Calculated properties

r2SCAN+U+V (U and V by linear response) run on monoclinic Li4Fe3WO8 [C2, No. 5], element: Fe finished: maximum local magnetic moment (r2SCAN+U+V) = 3.43 μB
r2SCAN+U run on monoclinic KCuCoF7 [Pc, No. 7] finished: E_form = -2.2 eV/atom
HSE06+D3 run on rhombohedral Sn2P2Se6 (tin selenohypodiphosphate) [R-3, No. 148] finished: average volume per atom = 26 Å^3/atom [observed: Sn2P2Se6 (P21/c): volume 25.23 Å³/atom (diffraction)]
r2SCAN+U run on rhombohedral Cs2MoTcCl9 [R3m, No. 160] finished: largest local moment = 2.01 μB, saturation magnetization = 0.00 T
HSE06, on r2SCAN's cells run on orthorhombic Ca4LaSbTe4 [Cmcm, No. 63] finished: dE_g/dP (HSE06) = -68.8 meV per GPa, dE_g/d(ln V) (HSE06) = 2.92 eV
r2SCAN+U run on monoclinic Li4Fe3TiO8 [C2/m, No. 12] finished: average volume per atom = 9 Å^3/atom
r2SCAN+U run on orthorhombic FeTiO3 (iron(II) titanate) [Immm, No. 71] finished: largest local moment = 3.71 μB, saturation magnetization = 0.45 T, energetic preference for ferromagnetism over the lowest-lying alternative ordering = -7 meV per magnetic atom [observed: FeTiO3 (ilmenite, R-3): ordered moment 4 μB (for Fe)]
HSE06 run on kesterite-type copper zinc silicon sulfide finished: E_form = -0.7 eV/atom
r2SCAN run on orthorhombic Li3BaCd [Fmm2, No. 42] finished: largest local moment = 0.05 μB, saturation magnetization = 0.02 T, abs(P(E_F)) = 23 %
r2SCAN run on TaNb3 [Pm-3n] finished: crystal density = 10.31 g/cm³, cohesive energy = 6.75 eV/atom, DOS at E_F = 0.99 per eV per atom
r2SCAN run on tetragonal Mn2Co4GaP [I4_1/amd, No. 141] finished: average volume per atom = 11 Å^3/atom
r2SCANh run on AlSi4C4N [R3m] finished: calculated minimum direct energy gap = 3.53 eV, crystal density = 3.24 g/cm³, ΔE vs. competing phases = 29 meV per atom
HSE06 run on CdCl2-type NiCl2 [R-3m] finished: calculated minimum direct energy gap = 4.34 eV [observed: band gap 4.7 eV (single crystal, 100 K, photoconductivity)]
PBE run on cubic K3VSe4 [I-43m, No. 217] finished: net magnetization = 0.0 μB/atom
r2SCAN run on Y5Re2O12 [C2/m] finished: net magnetization = 0.0 μB/atom
PBEsol run on hexagonal Be3AlC2 [P6_3/mmc, No. 194] finished: crystal density = 2.62 g/cm³
r2SCAN run on tetragonal Nb2FeB2H [P4/mbm, No. 127] finished: net magnetization = 0.0 μB/atom
the RPA on formation and cohesion (on PBEsol's orbitals) run on 1T-iridium ditelluride finished: ACFDT-RPA formation energy = -0.28 eV/atom
PBEsol run on trigonal RaBa3Nb2O9 [P3, No. 143] finished: net magnetization = 0.0 μB/atom
HSE06 run on calciborite (calcium metaborate) [Pccn, No. 56] finished: average volume per atom = 10 Å^3/atom [observed: volume 10.35 Å³/atom (diffraction)]
PBE run on orthorhombic CsPrHgSe3 [Cmcm, No. 63] (remark: 4f moments left out) finished: net magnetization = 0.0 μB/atom
r2SCAN run on ReTeSe [F-43m] finished: net magnetization = 0.0 μB/atom
r2SCAN run on KLiZn2P2 [P-3m1] finished: E_form = -0.6 eV/atom
r2SCAN run on MnF3 [R-3c] finished: crystal density = 3.43 g/cm³, ΔE vs. competing phases = -83 meV per atom, cohesive energy = 4.31 eV/atom, DOS at E_F = 0.06 per eV per atom [observed: MnF3 (C2/c): cohesive energy 4.12 eV per atom (heats of formation); MnF3 (triclinic, distorted rhombohedral, P-1): density 3.66 g/cm³ (powder, X-ray diffraction)]
r2SCAN run on orthorhombic CaFeO3 (calcium ferrate(IV)) [Pnma, No. 62] finished: crystal density = 4.54 g/cm³, ΔE vs. competing phases = -31 meV per atom, cohesive energy = 5.33 eV/atom, DOS at E_F = 0.16 per eV per atom
r2SCAN+U run on cubic CaCo2O4 [Fd-3m, No. 227] finished: average volume per atom = 11 Å^3/atom
PBEsol+U+V run on Ni2O3 [R-3], element: Ni finished: average U value from linear response theory = 9.77 eV, metal–ligand Hubbard ⟨V⟩ (LR) = 1.32 eV, d-orbital contribution to the valence band maximum from PBEsol+U+V = 12 %
PBE run on cubic MgZrN2 [Fd-3m, No. 227] finished: E_form = -1.3 eV/atom
r2SCAN run on orthorhombic K2TiSe3 [Cmc2_1, No. 36] finished: net magnetization = 0.0 μB/atom
r2SCAN run on beta′-AuZn, (2 1 1) slab finished: electron work function = 4.5 eV
r2SCAN run on rhombohedral Cs2Sr8S9 [R-3m, No. 166] finished: average volume per atom = 30 Å^3/atom
r2SCAN+U+rVV10 run on W2Br3Cl3 [Amm2] finished: largest local moment = 1.85 μB, saturation magnetization = 0.00 T